Calculated properties

With B3LYP, we obtain for InAlS2 [Pnma] a theoretical widest gap near the Fermi level of 2.005 eV and a theoretical gap between filled and empty levels of 2.005 eV.
With HSE, we obtain for a magnesium atom occupying a zinc lattice site (Mg_Zn) in ordered chalcopyrite zinc tin diphosphide (1 in every 8 substituted) a theoretical widest gap near the Fermi level of 1.732 eV and a theoretical gap between filled and empty levels of 1.732 eV. Experiment gives undoped ZnSnP2 (I-42d) a band gap of 1.66 eV (298 K, direct).
Calculations on a neutral F interstitial in BiSeO3Cl [P212121] (24-atom cell) with HSE yield a theoretical widest gap near the Fermi level of 3.338 eV, a theoretical gap between filled and empty levels of 1.283 eV, a net spin moment of the cell of 1 μB and a largest spin moment on one atom of 0.230 μB.
With mBJ, we obtain for RbAgPtF6 [P312] (remark: doubtful) a theoretical widest gap near the Fermi level of 3.796 eV.
Calculations on an arsenic atom occupying a tellurium lattice site (As_Te) (site 1 of 2) in Pb5S2Te3 [C2/m] (1 in every 9 substituted) with HSE yield a theoretical widest gap near the Fermi level of 0.715 eV and a theoretical gap between filled and empty levels of 0.000 eV.
With HISS, we obtain for a palladium atom occupying a silicon lattice site (Pd_Si) in orthorhombic silicon(IV) selenide (1 in every 16 substituted) (remark: doubtful) a theoretical widest gap near the Fermi level of 1.502 eV. As measured, undoped SiSe2 (phase not stated) has a band gap of 2.4 eV.
With HSE, we obtain for a lithium atom occupying a bismuth lattice site (Li_Bi) (site 2 of 2) in GeBi4Te7 [P-3m1] (dopant: Li, 25%) a theoretical widest gap near the Fermi level of 0.331 eV and a theoretical gap between filled and empty levels of 0.000 eV. In the lab, undoped GeBi4Te7 (P-3m1) shows a band gap of 0.22 eV (0 K, intrinsic conductivity against temperature).
Calculations on an aluminum atom occupying a zinc lattice site (Al_Zn) in MgCd2Zn2O5 [I-4m2] (1 in every 10 substituted) with GGA-PBEsol yield a theoretical widest gap near the Fermi level of 0.486 eV and a theoretical gap between filled and empty levels of 0.000 eV.
Calculations on a mercury atom occupying an antimony lattice site (Hg_Sb) in rhombohedral diantimony tritelluride [R-3m] (1 in every 14 substituted) with r²SCAN yield a theoretical widest gap near the Fermi level of 0.520 eV and a theoretical gap between filled and empty levels of 0.000 eV. In the lab, undoped Sb2Te3 (layered quintuple-layer structure, R-3m) shows a band gap of 0.2 eV (scanning tunneling spectroscopy).
With HSE06+D3(BJ), we obtain for a chlorine atom occupying a sulfur lattice site (Cl_S) (site 7 of 7) in W4S7Te [Pm] (1 in every 28 substituted) a theoretical widest gap near the Fermi level of 1.336 eV and a theoretical gap between filled and empty levels of 0.000 eV.
Calculations on a carbon atom occupying a silicon lattice site (C_Si) in magnesium metasilicate post-perovskite [Cmcm] (1 in every 6 substituted) with DSH yield a theoretical widest gap near the Fermi level of 7.347 eV and a theoretical gap between filled and empty levels of 7.347 eV. In the lab, undoped MgSiO3 (enstatite, Pbca) shows a band gap of 8.8 eV (300 K, normal-incidence specular reflectance).
With HSE, we obtain for a gallium atom occupying a calcium lattice site (Ga_Ca) in pyrochlore calcium pyrotantalate (1 in every 8 substituted) a theoretical widest gap near the Fermi level of 4.015 eV and a theoretical gap between filled and empty levels of 0.000 eV.
With HSE, we obtain for a phosphorus atom occupying a nitrogen lattice site (P_N) in Ga7N3As4 [R3] (1 in every 6 substituted) a theoretical widest gap near the Fermi level of 1.036 eV and a theoretical gap between filled and empty levels of 1.036 eV.
Calculations on ilmenite-type zinc metagermanate with r2SCAN0 yield a theoretical widest gap near the Fermi level of 5.650 eV and a theoretical gap between filled and empty levels of 5.650 eV.
With HSE, we obtain for a boron atom occupying a silicon lattice site (B_Si) in wurtzite-stannite MgCu2SiSe4 (1 in every 4 substituted) a theoretical widest gap near the Fermi level of 2.151 eV and a theoretical gap between filled and empty levels of 0.000 eV.
With r²SCAN, we obtain for an antimony atom occupying a boron lattice site (Sb_B) in BN (boron nitride) [F-43m] (1 in every 27 substituted) a theoretical widest gap near the Fermi level of 4.325 eV and a theoretical gap between filled and empty levels of 0.000 eV. Experimentally, undoped BN (zincblende, F-43m) has a band gap of 6.4 eV (300 K, indirect).